Simulation summary

When Ga2 In4 S1 Se5 (space group P3m1) is calculated with HSE06+D3 (remark: doubtful: the cell may not be fully relaxed), the hole eff. mass (directional harmonic avg.) is 0.327 m0.
We ran rVV10 on Ge2 H4 O2 S1 Se1 (space group Pc) (under 2 GPa) and found that its average electron effective mass is 0.66 m0.
We ran PBEsol on In2 La2 Mg1 Zn1 (space group C2/m) (remark: doubtful: it relaxed to a cell whose proportions differ from the given one's by over 8%) and found that its volume per atom is 26 Å³ per atom.
When Ag1 Co3 Cu4 (space group Cm) (+1.12% [100]/[010] shear strain) is calculated with HSE06 (remark: doubtful: the cells may be in different spin or electronic states, so their differences needn't come from the stated change), the magnetic moment is 0.8 μB per atom.
When Cu2 Hg2 S3 Te1 (space group Cm) is calculated with r2SCAN, the near-Fermi-level density of states (DOS, window half-width ≈ 0.2 eV) is 0.527 states/eV per atom.
We ran PET-OMat-S (machine-learned potential) on Ag6 Ca1 La2 (space group P6/mmm) (remark: without LO-TO splitting) and found that its top zone-centre optical mode is 155 cm⁻¹.
We ran rev-vdW-DF2 on P8 S9 (space group R-3m) and found that its calculated lowest direct band-gap energy E_dir is 0.217 eV.
When Ba2WCuO6 (space group I4/mmm) is calculated with r2SCAN, the volume per atom is 14 Å³ per atom. Measurements on Ba2WCuO6 (I4/m) find a volume of 13.37 Å³/atom (diffraction).
We ran HSE06 on Ba1 Ca3 O4 (space group Cmmm) (under 3 GPa) and found that its calculated lowest direct band-gap energy E_dir is 4.321 eV.
When FeSi-type chromium monogermanide (under 3 GPa) is calculated with TASK, the near-Fermi-level density of states (DOS, window half-width ≈ 0.2 eV) is 0.512 states/eV per atom, the degree of spin polarisation around EF is -44.31 % and the highest spin moment of any atom is 2.172 μB.
When GaSCl (space group P21/m) is calculated with PET-MAD-S 1.6+D3(BJ) (machine-learned potential), the volume per atom is 24 Å³ per atom.
When Fe1 Ga1 Pt2 (space group I4/mmm) (-1% axial strain in the [001] direction) is calculated with OFR2, the near-Fermi-level density of states (DOS, window half-width ≈ 0.2 eV) is 0.440 states/eV per atom, the average Fermi velocity is 4.953 10⁵ m/s, the degree of spin polarisation around EF is -48.34 % and the highest spin moment of any atom is 2.972 μB.
We ran PBEsol+DMFT on Zr2VS4Se2 (space group P3m1) (at 2 GPa) and found that its long-time d-shell moment in the paramagnet (maximum over sites) is 0.673 μB, its largest instantaneous d-shell magnetic moment is 1.901 μB and its quasiparticle mass renormalisation is 1.630.
When Rh1 Ti4 Zn1 (space group P4/nmm) (+1.5% axial strain in the [110] direction) is calculated with r2SCAN, the volume per atom is 16 Å³ per atom.
We ran rVV10 on CH3Cl (space group P21/c) (remark: doubtful: the cells may differ in a second way, such as a distortion that only some of them made, so their differences needn't come from the stated change) and found that its lowest zone-center optical phonon frequency (negative if imaginary) is -71.10 cm⁻¹.
We ran rev-vdW-DF2 on Hf2 Nb1 S10 Zr2 (space group P3m1) (ε_biax = +1% in the (0001) plane) and found that its near-Fermi-level density of states (DOS, window half-width ≈ 0.4 eV) is 0.220 states/eV per atom, its energy relative to the unstrained structure is 2.180 meV atom⁻¹ and its average in-plane stress (tensile positive) is 1.575 GPa.
We ran PBEsol on Mg1 Pd2 Pt1 (space group P4/mmm) and found that its volume per atom is 15 Å³ per atom.
We ran PBEsol on Ru3AgCo3 (space group R3m) (on the lattice of Ru3CuCo3) and found that its mean nearest-neighbor separation is 2.461 Å and its average Ag-site bond length (12 nearest neighbors) is 2.681 Å.
We ran PBEsol on vanadium monotelluride (space group Cmcm) (+2.4% axial strain along [100] at fixed cross-section) and found that its highest spin moment of any atom is 1.920 μB, its energy relative to the unstrained structure is 5.556 meV atom⁻¹ and its σ_uniaxial (tensile > 0) is 3.545 GPa.
When strontium aluminum niobate (space group P4/mmm) (+1% axial strain in the [001] direction) is calculated with PBEsol, the calculated band gap Eg is 0.6 eV.
When Ca1 Na3 S4 Y1 (space group P-43m) (using the Na₃CaYSe₄ cell parameters) is calculated with PBEsol, the static εr is 10.
When Cd1 Sc2 Zn5 (space group Amm2) is calculated with MACE-MPA-0 (machine-learned potential), the volume per atom is 17 Å³ per atom.
We ran PBEsol on HgCoC4N4Se4 (space group I-4) (+1.6% biaxial strain in the (001) plane) (remark: doubtful: it relaxed to a cell whose proportions differ from the given one's by over 8%) and found that its average electron effective mass is 2.49 m0.
We ran HSE06 on Ca3LaRh4Sn8 (space group Cm) (at 3 GPa) and found that its calculated band gap Eg is 0.0 eV.
We ran r2SCAN on Al3 Cu4 Ni2 Pt1 (space group P3m1) (under 8 GPa) and found that its relative volume variation is -5.136 %.
We ran r²SCAN+D3(BJ) on C12H10N2Te2 (space group P1) (at 1.5 GPa) and found that its first-shell C bond distance (max.) is 1.496 Å and its relative volume variation is -8.529 %.
When ZrHfSnTe6 (space group P3m1) is calculated with r²SCAN+rVV10, the near-Fermi-level density of states (DOS, window half-width ≈ 0.2 eV) is 0.217 states/eV per atom, the shear modulus (VRH average) is 16.03 GPa, the VRH-averaged elastic modulus E is 40.11 GPa, the elastic constant C11 is 77.72 GPa, the elastic constant C12 is 21.67 GPa and the elastic constant C13 is 10.93 GPa.
When In3 Mg4 Sn1 (space group P4/mmm) is calculated with PBEsol, the formation energy per atom is -0.1 eV per atom.
We ran HSE06+D3 on C14H14N4O4 (space group P-1) and found that its calculated band gap Eg is 3.2 eV.
We ran PBEsol on BaCrF6 (space group R-3m) (spins alternating (0001) planes) and found that its magnetic moment is 0.0 μB per atom.
We ran HSE06 on Al3 As3 In2 Sb2 (space group Imm2) and found that its calculated lowest direct band-gap energy E_dir is 1.045 eV.
We ran PBEsol on Li1 P2 Pd2 Sm1 (space group P-3m1) (-2.4% axial strain in the [1-100] direction) and found that its calculated band gap Eg is 0.0 eV.